1. zinc-blende AlP (space group F-43m), (110) surface, 9.7 Å film: PBEsol E_surf 1.01 J m⁻²
2. CsCl-type RuAl, Si_Al, 1 out of 16: r2SCAN lattice parameter a 2.977 Å, doped-site bond distance d_avg, averaged over the 8 nearest neighbours 2.526 Å, change in cell volume per atom -0.564 %
3. γ-TaNO, (100) surface, 6.2 Å thick film: PBEsol ionization potential (IP) 7.41 eV
4. tetragonal ordered In₀.₇₅Al₀.₂₅P (space group I4̄2m, No. 121): PBEsol formation energy -0.30 eV atom⁻¹
5. Al4AsSb3 (space group R3m), (11-20) surface, 10.7 Å film: r2SCAN calculated bandgap energy 0.87 eV
6. HfZrTi6Si8 (space group Cmmm): PBE DOS within ~0.4 eV of E_F 0.593 states/eV per atom
7. orthorhombic SiO₂ (space group Pna2₁, No. 33), Vac_O⁰ (site 1 of 2), 24-atom supercell, O-rich conditions: PBE+D3(BJ) formation energy 4.79 eV
8. rhombohedral Y₄AgHg₂In (space group R3̄m, No. 166), (112̄0) surface, 10.3 Å thick film: PET-MAD-S 1.6 (machine-learned potential) E_surf 1.04 J m⁻²
9. trigonal HfZrVSe₆ (space group P3m1, No. 156): PBE+D3(BJ) formation energy -0.81 eV atom⁻¹
10. monoclinic ordered Hf₀.₆Zr₀.₄S₂ (space group C2/m, No. 12), isolated sheet, 2 layers thick: rev-vdW-DF2 ionization potential (IP) 6.55 eV
11. tetragonal Pt₂ZnAg (space group P4/mmm, No. 123), Zn_Pt⁰, 32-atom supercell: PBEsol average outward displacement of the defect's nearest neighbors -0.012 Å, maximum displacement of a host atom from its unrelaxed position 0.093 Å
12. monoclinic ordered Sr₀.₆Ca₀.₄O (space group C2/m, No. 12), Sc_Sr (site 2 of 2), 1 out of 9: LDA lattice parameter a 11.45 Å, lattice constant b 3.438 Å, cell parameter along the c axis 8.432 Å, doped-site bond distance d_avg, averaged over the 6 nearest neighbours 2.206 Å, change in cell volume per atom -3.486 %
13. cubic SrTiO₃ (space group Pm3̄m, No. 221): rigid-ion Morse (force field) average volume per atom 12.1 Å³/atom [measured: volume = 11.91 Å³/atom (diffraction)]
14. FeAs2 (space group Pnnm): HSEsol calculated maximum gap around the Fermi energy 1.209 eV, calculated gap between the highest occupied and lowest unoccupied levels 1.209 eV [measured: band gap = 0.2 eV (marcasite/loellingite type, 300 to 550 K, thermal gap, from slope Eg/2kT, resistivity vs temperature)]
15. galena (PbS), Sb_Pb, 1 out of 16: r2SCAN lattice parameter a 5.981 Å, doped-site bond distance d_avg, averaged over the 6 nearest neighbours 2.920 Å, change in cell volume per atom 0.289 %
16. In4CN3 (space group Pm-3m), As substituting for C, 1 in 4: PBEsol lattice parameter a 4.743 Å, doped-site bond distance d_avg, averaged over the 6 nearest neighbours 2.558 Å, change in cell volume per atom 4.181 %
17. monoclinic NbHfSe₂Te₂ (space group P2/m, No. 10): PBEsol DOS within ~0.2 eV of E_F 0.552 states/eV per atom
18. rock-salt TiN, (110) surface, 4.5 Å thick film: r2SCAN work function φ 3.12 eV [measured: TiN (Fm-3m): work function = 4.7 eV]
19. Heusler LiPd₂Ga: LDA (remark: doubtful: it includes the strain energy of another functional's geometry) formation energy -0.71 eV atom⁻¹
20. LiFeAs (space group P4/nmm), (100) surface, 5.6 Å film: PBEsol (remark: doubtful) average distance from each atom to its closest neighbor 2.407 Å, z_max − z_min of the slab's atomic positions 3.911 Å, shortest interatomic distance 2.254 Å
21. Rb₂SbCl₆, (111)-oriented film, film thickness ~12 Å: PBEsol lattice parameter a 7.151 Å, average distance from each atom to its closest neighbor 2.723 Å, z_max − z_min of the atomic positions 8.689 Å
22. YInSiGeO7 (space group P1): MACE-MPA-0 (machine-learned potential) polycrystalline shear modulus in the Voigt-Reuss-Hill approximation 50.97 GPa, Hill-averaged Young's modulus 134.8 GPa, maximum phonon frequency at Γ (simulation cell) 938.0 cm-1, enthalpy of mixing ΔH_mix from the C2 end members YInSi₂O₇ and YInGe₂O₇ 5.153 meV atom⁻¹
23. LaGa2 (space group P6/mmm), (11-20) surface, 10.7 Å film: PBEsol E_surf 1.36 J m⁻²
24. Li8S3O (space group Pm-3m), As substituting for O, 1 in 4: PBE energy of substitution 4.20 eV
25. Cu3TaSe3S (space group R3m): HSE06 (remark: doubtful: it includes the strain energy of another functional's geometry) enthalpy of mixing ΔH_mix from the P4̄3m end members Cu₃TaS₄ and Cu₃TaSe₄ -2.049 meV atom⁻¹
26. monoclinic TiTaAl₂ (space group C2/m, No. 12): AM05 DOS within ~0.4 eV of E_F 0.626 states/eV per atom
27. monoclinic AgP₂VSe₆ (space group C2, No. 5): r2SCAN+D3(BJ) (remark: doubtful: the run may have ended in a false, metastable or unconverged electronic or spin state) formation energy -0.36 eV atom⁻¹
28. Pt3S2Se4 (space group P-3m1), Ga substituting for Pt (next to 6 Se), 1 in 12: MACE-MPA-0 (machine-learned potential) (remark: doubtful: it includes the strain energy of another functional's geometry) energy of substitution 0.01 eV
29. monoclinic Pd₇Se₂ (space group P2₁/c, No. 14), (010) surface, 10.7 Å thick film: LDA work function φ 5.10 eV
30. cubic ordered In₀.₅Ga₀.₅ (space group Pm3̄m, No. 221): r2SCAN formation energy 0.12 eV atom⁻¹
31. monoclinic Si₆CGe₅ (space group Cm, No. 8), Al_Si (site 3 of 6), 1 out of 18: LDA lattice parameter a 10.54 Å, lattice constant b 3.705 Å, cell parameter along the c axis 12.37 Å, doped-site bond distance d_avg, averaged over the 4 nearest neighbours 2.391 Å, change in cell volume per atom 0.415 %
32. tetragonal ordered Cd₀.₅Hg₀.₅Br₂ (space group P4̄m2, No. 115), Se_Br (next to 2 Hg), +0.75% biaxial strain in the (001) plane, 1/16 doping: PBE+D3(BJ) net spin magnetisation per cell 1 μB, maximum atom-resolved spin moment 0.478 μB